Computed values

## orthorhombic silver copper sulfide (space group Pnma), uniaxial [010] strain of +1.5%
PW91 results
calculated minimum direct energy gap: 0.691 eV
measured: unstrained AgCuS (room-temperature orthorhombic (beta), Cmc21): band gap = 0.9 eV (optical diffuse reflectance)